First-principles data

With r2SCAN meta-GGA, we obtain for GaNb2C MAX phase in P63/mmc, hexagonal (+2.4% biaxial strain in the (10-10) plane, other dimensions held) (remark: without LO-TO splitting) a highest phonon wavenumber at q = 0 (without LO–TO splitting) of 618 1/cm.
With MACE-MPA-0 (machine-learned potential), we obtain for the lanthanum indium oxide LaInO3 in P63/mmc, hexagonal (remark: without LO-TO splitting) a highest phonon wavenumber at q = 0 (without LO–TO splitting) of 614 1/cm.
With MACE-MPA-0+D3(BJ) (machine-learned potential), we obtain for TeCl3 in Cm, monoclinic (remark: without LO-TO splitting) a highest phonon wavenumber at q = 0 (without LO–TO splitting) of 309 1/cm.
Calculations on VAg intermetallic in P4/nmm, tetragonal (at 16 GPa) with HSE06 hybrid DFT (remark: without LO-TO splitting) yield a highest phonon wavenumber at q = 0 (without LO–TO splitting) of 332 1/cm.
Calculations on CdGeP2 chalcopyrite (-3% biaxial strain in the (110) plane, other dimensions held) with r2SCAN meta-GGA (remark: without LO-TO splitting) yield a highest phonon wavenumber at q = 0 (without LO–TO splitting) of 417 1/cm.
With GGA-PBEsol, we obtain for HgSnSrO2Br2 in Cm, monoclinic (on the lattice of SrSnHgO2Cl2) (remark: without LO-TO splitting) a highest phonon wavenumber at q = 0 (without LO–TO splitting) of 549 1/cm.
Calculations on ordered Mg0.4Cd0.2Zn0.4O in Imm2, orthorhombic with GGA-PBEsol (remark: without LO-TO splitting) yield a highest phonon wavenumber at q = 0 (without LO–TO splitting) of 610 1/cm.
Calculations on Ga2InAs2Sb in P3m1, trigonal with r2SCAN meta-GGA (remark: without LO-TO splitting) yield a highest phonon wavenumber at q = 0 (without LO–TO splitting) of 246 1/cm.
With HSE06 hybrid DFT, we obtain for V2Pd5Pt intermetallic in I4/mmm, tetragonal (remark: not the ground state; without LO-TO splitting) a highest phonon wavenumber at q = 0 (without LO–TO splitting) of 244 1/cm.
With PET-OMAD-S (machine-learned potential), we obtain for ordered Ga0.375Al0.625As0.5P0.5 in R3m, rhombohedral (remark: without LO-TO splitting) a highest phonon wavenumber at q = 0 (without LO–TO splitting) of 447 1/cm.
With PET-MAD-S 1.6 (machine-learned potential), we obtain for GaAl2Ag3Au3Y3 in Imm2, orthorhombic (+1.2% uniaxial strain along [001]) (remark: without LO-TO splitting) a highest phonon wavenumber at q = 0 (without LO–TO splitting) of 212 1/cm.
With rVV10, we obtain for Pt2TaSSe5 in P3m1, trigonal (at 3 GPa) (remark: without LO-TO splitting) a highest phonon wavenumber at q = 0 (without LO–TO splitting) of 308 1/cm.
Calculations on ordered Ga0.4Al0.6As in Cm, monoclinic (-2.4% uniaxial strain along [100]) with GGA-PBEsol (remark: without LO-TO splitting) yield a highest phonon wavenumber at q = 0 (without LO–TO splitting) of 371 1/cm.
With GGA-PBEsol, we obtain for Ca2AuCuP2 in P-6m2 (+1% biaxial strain in the (10-10) plane, other dimensions held) (remark: without LO-TO splitting) a highest phonon wavenumber at q = 0 (without LO–TO splitting) of 294 1/cm.
Calculations on the indium gallium nitride In2GaN3 in P-3m1, trigonal (+0.75% uniaxial strain along [0001]) with r2SCAN meta-GGA (remark: without LO-TO splitting) yield a highest phonon wavenumber at q = 0 (without LO–TO splitting) of 581 1/cm.
Calculations on L12 CdPt3 with PET-MAD-S 1.6 (machine-learned potential) (remark: without LO-TO splitting) yield a highest phonon wavenumber at q = 0 (without LO–TO splitting) of 185 1/cm.
With rVV10, we obtain for CuSiO3 in Pmma, orthorhombic (+3% uniaxial strain along [010]) (remark: not the ground state; without LO-TO splitting) a highest phonon wavenumber at q = 0 (without LO–TO splitting) of 1018 1/cm.
With GGA-PBEsol, we obtain for C49 HfSi2 in Cmcm, orthorhombic (at 8 GPa) (remark: without LO-TO splitting) a highest phonon wavenumber at q = 0 (without LO–TO splitting) of 473 1/cm.
With HSE06 hybrid DFT, we obtain for YNaOS in R-3m (remark: without LO-TO splitting) a highest phonon wavenumber at q = 0 (without LO–TO splitting) of 541 1/cm.
Calculations on SnC2N2Se2 in P-1 with r²SCAN+rVV10 (remark: without LO-TO splitting) yield a highest phonon wavenumber at q = 0 (without LO–TO splitting) of 2137 1/cm.
Calculations on the cadmium tin oxide CdSnO3 in Cmcm, orthorhombic with GGA-PBEsol (remark: without LO-TO splitting) yield a highest phonon wavenumber at q = 0 (without LO–TO splitting) of 645 1/cm.
With r2SCAN meta-GGA, we obtain for delafossite CuLaO2 in R-3m, rhombohedral (+1% uniaxial strain along [11-20]) (remark: without LO-TO splitting) a highest phonon wavenumber at q = 0 (without LO–TO splitting) of 651 1/cm. In the lab, unstrained CuLaO2 (3-layer polytype, R-3m) shows a highest zone-centre phonon of 652 cm⁻¹ (powder, Raman).
With GGA-PBEsol, we obtain for the cobalt palladium nickel nitride CoPdNi2N in P4/mmm, tetragonal (remark: without LO-TO splitting) a highest phonon wavenumber at q = 0 (without LO–TO splitting) of 590 1/cm.
Calculations on the vanadium molybdenum sulfide VMoS4 in Pm, monoclinic with rVV10 (remark: without LO-TO splitting) yield a highest phonon wavenumber at q = 0 (without LO–TO splitting) of 390 1/cm.